Calculated properties

## MnCaCs2F6 in Fm-3m
HSE results
cell length a: 8.889 Å

## Al4PdAg3Mg2 in P1
AM05 results
remark: doubtful: it includes the strain energy of another functional's geometry
mixing energy relative to MgAg2Al2 and MgPd2Al2 in the C2/m structure: -6.674 meV per atom

## MnNi3La2Ge4 in P-4m2, Al dopant on a Ge site (Al_Ge) (site 1 of 3), substituted fraction x = 1/16
r²SCAN+rVV10 results
substitution energy: 0.08 eV

## Sn3Ge2Si in I-4m2
r²SCAN results
cell volume per atom: 28.2 Å³ per atom

## kotulskite (palladium monotelluride), (10-10) face, 14.4 Å thick film
LDA results
WF: 5.05 eV

## titanite-type CaGe2O5 in C2/c, Cu dopant on a Ge site (Cu_Ge) (4-fold site), substituted fraction x = 1/8
MS0 results
total spin magnetic moment of the cell: 3 Bohr magnetons
max. atomic spin moment m_s: 1.013 Bohr magnetons

## Zr2I2BrCl in P1
PET-OMat-S+D3(BJ) (machine-learned potential) results
bulk elastic modulus: 27 GPa

## cesium hexachlorostannate (Cs2SnCl6) in P-3m1
HSE results
calculated largest gap near E_F: 4.139 eV
calculated HOMO-LUMO gap: 4.139 eV
experimental value: Cs2SnCl6 (cubic vacancy-ordered double perovskite, Fm-3m): optical gap = 3.97 eV (powder, UV-visible reflectance/absorption)

## La3AgAl3Ge2 in P31m, neutral Al interstitial, 27-atom cell, from the pure elements
r²SCAN results
formation enthalpy: 2.48 eV

## CoRhCaP2 in I-4m2, neutral P on the Rh site (P_Rh), 25-atom host supercell, chemical potentials taken from the elemental phases
r²SCAN results
formation enthalpy: 3.40 eV

## (101) Pd5ZrCa4 surface in P4/mmm, 10.1 Å thick film
r²SCAN+D3(BJ)-ATM results
WF: 3.45 eV

## (100) Sr2Ca2SbBiO surface in I4mm, 9.5 Å thick film
GGA-PBEsol results
surface formation energy: 0.90 J m⁻²

## (110) Al3CuAg3 surface in I4mm, 6.3 Å thick film
MACE-MPA-0 (machine-learned potential) results
surface formation energy: 0.86 J m⁻²

## (010) YCaO2Cl surface in C2/m, 7.9 Å thick film
SevenNet-l3i5 (machine-learned potential) results
surface formation energy: 0.70 J m⁻²

## TiPt2CuAl2 in P2/m, (110) surface, 11.3 Å film
HSEsol results
calculated electronic band gap: 0.00 eV

## TaMo2 in P4/mmm, (110) surface, 9.0 Å film
vdW-DF3-opt1 results
remark: doubtful: it includes the strain energy of another functional's geometry
surface formation energy: 3.10 J m⁻²

## (10-10) AlNiTh surface in P-62m, 18.0 Å thick film
rVV10 results
remark: doubtful: it includes the strain energy of another functional's geometry
surface formation energy: 1.62 J m⁻²

## aluminum vanadate (AlVO4) in Pnc2, neutral Al on the vanadium site (Al_V), supercell of 24 atoms
HSE results
average nearest-neighbor outward relaxation at the defect site: 0.081 Å
maximum host-atom displacement Δr_max: 0.143 Å

## In3AsS3 in Cm
r²SCAN results
formation energy per atom: -0.62 eV per atom

## In8PdY2 in P4/mmm, Ag dopant on an In site (Ag_In) (site 1 of 3), substituted fraction x = 1/24
SG4 results
density of states N(E) averaged over approximately E_F ± 0.4 eV: 0.375 states/eV per atom

## SnW4S10 in Cm, 2D sheet, layer number N = 1
GAM results
valence band maximum below the vacuum level: 5.45 eV

## FeSrB in P4/nmm, Na dopant on a Sr site (Na_Sr), substituted fraction x = 1/8
PBEsol+DMFT results
largest lasting magnetic moment of any d shell in the paramagnetic regime: 0.566 Bohr magnetons
largest unscreened (instantaneous) d-shell local moment: 1.744 Bohr magnetons

## OsCs2O2F4 in C2/m, neutral native F interstitial (F_i), 36-atom host supercell, chemical potentials taken from the elemental phases
r²SCAN results
remark: doubtful
formation enthalpy: -0.54 eV

## (100) Ni8Pt2Fe surface in C2/m, 6.2 Å thick film
HISS results
remark: doubtful: the cells may be in different spin or electronic states, so their differences needn't come from the stated change
density of states N(E) averaged over approximately E_F ± 0.2 eV: 0.214 states/eV per atom
DOS spin polarization near E_F: -2.11 %
max. atomic spin moment m_s: 3.433 Bohr magnetons